Task: estimate the revPBE result for the (112̄0) face of InAlSb₂ in P3m1, no. 156 (8.9 Å film).
Answer: theoretical band gap E_g 1.17 eV

Q: What does DFT (PBEsol) give for HfSiC₂ in P6₃mc, no. 186 (remark: doubtful)?
A: The static relative permittivity is 18.8.

Task: estimate the optB88-vdW result for the (100) face of In₄GaSb₅ in I4̄m2, no. 119 (7.0 Å film).
Answer: E_vac − E_CBM 4.55 eV

Task: estimate the hybrid DFT (HSE06) result for the (010) face of brookite (TiO₂) (9.2 Å film).
Answer: E_vac − E_CBM 4.84 eV
In experiments on TiO2 (phase not stated), the electron affinity is 4.2 eV (approximate, solar cell photoanode).

Task: estimate the PBE0+D3(BJ) result for Cu₂O in Pn3̄m, no. 224.
Answer: theoretical E_g^dir 2.850 eV
When it is measured, the band gap is 2.1 eV (298 K).

Q: What does DFT (PBEsol) give for the (001) face of wolframite-type ZnWO₄ (9.9 Å film)?
A: The ionisation energy is 7.81 eV.

Q: What does DFT (r2SCAN) give for Cs₂MoTlF₆ in Fm3̄m, no. 225?
A: The a-axis length is 9.402 Å, the mass per unit volume is 5.435 g/cm³, the average nearest-neighbor distance is 2.371 Å and the shortest nearest-neighbor distance is 2.056 Å.
Experiment gives Cs2MoTlF6 (Fm-3m) a = 9.393 Å (diffraction) and a density of 5.32 g/cm³ (elpasolite, powder).

Task: estimate the PBE+D3(BJ) result for a sheet of W₂Se₃Te in C2/m, no. 12 (1 layer).
Answer: theoretical band gap E_g 1.46 eV

Q: What does DFT (LDA) give for the (111) face of CaF2-type CoSi₂ (9.3 Å film)?
A: The density of electronic states g(E) within roughly 0.2 eV on either side of the Fermi level is 0.675 states/eV per atom.

Q: What does PBE+D3(BJ) give for SbAs₃P₄ in P1, no. 1?
A: The highest phonon frequency at q = 0 for the cell used in the calculation is 343.3 cm⁻¹ and the alloy formation enthalpy from the Cmc21 parent compounds AsP and SbP is 10.10 meV per atom.

Task: estimate the DFT (LDA) result for Y₂O₃ in R3̄c, no. 167.
Answer: theoretical band gap E_g 4.40 eV
When Y2O3 (Ia-3) is measured, the optical gap is 5.61 eV (polycrystal, Tauc analysis of the UV absorption edge).

Task: estimate the RPBE result for the (100) face of matlockite-type BaFI in P4/nmm, no. 129 (9.2 Å film).
Answer: E_vac − E_CBM 1.48 eV

Task: estimate the HSE06@PBE result for the (010) face of SiGeO₄ in Cmmm, no. 65 (6.2 Å film).
Answer: theoretical E_g^dir 4.074 eV

Q: What does MACE-MPA-0 (machine-learned potential) give for the (112̄0) face of PdNi in R3̄m, no. 166 (5.4 Å film)?
A: The surface formation energy is 1.67 J m⁻².

Task: estimate the rSCAN result for the (111) surface of Cu in Fm-3m (12.6 Å film).
Answer: surface formation energy 1.50 J m⁻²
Measurements on Cu (Fm-3m) find a mean surface energy of 1.72 J/m² (polycrystal).

Task: estimate the DFT (PBE) result for the (101̄0) face of Nb₂CN in P3̄m1, no. 164 (7.8 Å film).
Answer: density of electronic states g(E) within roughly 0.2 eV on either side of the Fermi level 0.485 states/eV per atom

Task: estimate the DFT (r2SCAN) result for the (112̄0) face of SnGe₃ in P3m1, no. 156 (4.2 Å film, hydrogen-capped).
Answer: ionisation energy 5.52 eV

Q: What does DFT (PBEsol) give for the (112̄0) face of ThHg₂ in P6₃/mmc, no. 194 (4.8 Å film)?
A: The density of electronic states g(E) within roughly 0.4 eV on either side of the Fermi level is 1.194 states/eV per atom.

Q: What does DFT (PBEsol) give for a Cl atom occupying a N lattice site (site 3 of 4) in Ta₂ZrN₃ in P6̄m2, no. 187 (16.7% Cl)?
A: The density of electronic states g(E) within roughly 0.4 eV on either side of the Fermi level is 0.568 states/eV per atom.

Task: estimate the DFT (PBEsol) result for a (110) film of MgTaN₂ (about 9 Å thick ({100} on the underlying cubic axes), with Ca for the outermost Mg).
Answer: average nearest-neighbor distance 2.115 Å, thickness excluding van der Waals radii 8.176 Å and minimum distance d_min from a substitution site to any atom in the rest of the slab 2.266 Å

Q: What does DFT (LDA) give for Ta3NbN4O4 in Cm?
A: The theoretical maximum bandgap in the neighbourhood of the Fermi energy is 1.894 eV and the theoretical gap between the highest occupied and lowest unoccupied levels is 1.894 eV.

Task: estimate the HSE06@PBE result for the (010) face of Mg₂CdHgTe₄ in Cm, no. 8 (7.0 Å film).
Answer: ionisation energy 5.86 eV

Task: estimate the DFT (r2SCAN) result for the (001) face of Hf₂Au in I4/mmm, no. 139 (11.6 Å film).
Answer: density of electronic states g(E) within roughly 0.2 eV on either side of the Fermi level 1.375 states/eV per atom

Task: estimate the DFT (LDA) result for Zr₂Br₃Cl₅ in P1, no. 1 (remark: doubtful).
Answer: hole conductivity effective mass (directional harmonic mean) 2.892 m₀

Q: What does PET-OMat-S (machine-learned potential) give for a neutral vacancy on the S sublattice in ZrSiS in P4/nmm, no. 129 (24-atom cell, from the pure elements)?
A: The formation enthalpy is 3.41 eV.

Task: estimate the AM05 result for the (112̄0) face of SrZn₂Sb₂ in P3̄m1, no. 164 (9.0 Å film) (remark: doubtful: it includes the strain energy of another functional's geometry).
Answer: surface formation energy 0.49 J m⁻²

Task: estimate the MACE-MPA-0 (machine-learned potential) result for the (001) face of Sc₂AlN₃ in Immm, no. 71 (18.3 Å film).
Answer: surface formation energy 2.45 J m⁻²

Q: What does DFT (LDA) give for a neutral interstitial H atom in Ba₂ScTaO₆ in P4/mmm, no. 123 (30-atom cell)?
A: The total spin magnetic moment of the cell is 1 μ_B and the highest spin moment of any atom is 0.631 μ_B.

Q: What does SevenNet-l3i5 (machine-learned potential) give for Ti₂PBr in P6̄m2, no. 187?
A: The G_Hill is 77.66 GPa, the polycrystalline Young's modulus (Hill) is 172.5 GPa, the second-order elastic constant C11 is 140.4 GPa, the second-order elastic constant C12 is 22.24 GPa, the second-order elastic constant C13 is 36.41 GPa and the second-order elastic constant C33 is 208.7 GPa.

Task: estimate the PET-OMat-S (machine-learned potential) result for the (001) face of Ti₂MoSi₆ in C222, no. 21 (6.5 Å film).
Answer: surface formation energy 1.73 J m⁻²

Task: estimate the DFT (LDA) result for the (10-10) surface of HfTi2N3 in P-3m1 (7.9 Å film).
Answer: workfunction 3.90 eV

Task: estimate the PBE+D3(BJ) result for Ag₂SbPS₆ in Cm, no. 8.
Answer: enthalpy of formation -0.15 eV per atom